First-principles data

## Mg6Pt in Cmcm
r²SCAN results
calculated band gap: 0.00 eV

## ZnCu₂BaSe₃ in P4₂/mmc
HSE results
calculated band gap: 0.42 eV

## ScGeTe₃ in P2₁/m
r2SCANh results
calculated band gap: 0.00 eV

## Bi₂Ba₅O₂ in P4/mmm
HSE results
calculated band gap: 0.72 eV

## YBi24Ga7O48 in Cm
r2SCANh results
calculated band gap: 3.37 eV

## MgAlBO4 in Pnma
HSE results
calculated band gap: 8.25 eV

## VAlGa₁₄O₂₄ in P1
HSE results
calculated band gap: 2.75 eV

## Sn₂Sr₅P₆ in Pbam
DD-r2SCANH with spin-orbit coupling results
calculated band gap: 1.19 eV

## Al₂CTe in Pna2₁
HSE results
calculated band gap: 2.24 eV

## Ga₅Ra₃ in P6₃/mmc
r²SCAN results
calculated band gap: 0.00 eV

## Sn₂Cd₂Sb₃P in C2
HSE results
calculated band gap: 0.30 eV

## La3BiO6 in Ibca
HSE results
calculated band gap: 4.03 eV

## In₄As₃P in Pmm2
DD-r2SCANH with spin-orbit coupling results
calculated band gap: 0.61 eV

## AgCu2AsTe4 in I-42m
r2SCANh results
calculated band gap: 0.00 eV

## BiAu₂Sb₃ in R3̄
HSE06 with spin-orbit coupling results
calculated band gap: 0.00 eV

## monoclinic Ga₂S₃ in Cc
DD-r2SCANH with spin-orbit coupling results
calculated band gap: 3.60 eV
experiment: band gap 3.05 eV (monoclinic, single crystal, 300 K, thermoreflectance)

## Mo₅C₂ in C2/c
r²SCAN results
calculated band gap: 0.00 eV

## Nb₈Ti₈ScLa₇Ba₁₂O₆₀ in P3m1
r²SCAN results
calculated band gap: 2.99 eV

## CaFeO₅As in P2₁2₁2₁
HSE results
calculated band gap: 3.40 eV

## Sr₂SeS in R3̄m
HSE results
calculated band gap: 3.19 eV

## Cs2Te in Pnma
r²SCAN results
calculated band gap: 2.29 eV
experiment: band gap 3.3 eV

## BeCa₇Ge₁₆O₄₀ in P1
HSE results
calculated band gap: 4.59 eV

## PtV₇ in Im3̄m
r²SCAN results
calculated band gap: 0.00 eV

## pyrite-type MgSe₂
HSE results
calculated band gap: 2.67 eV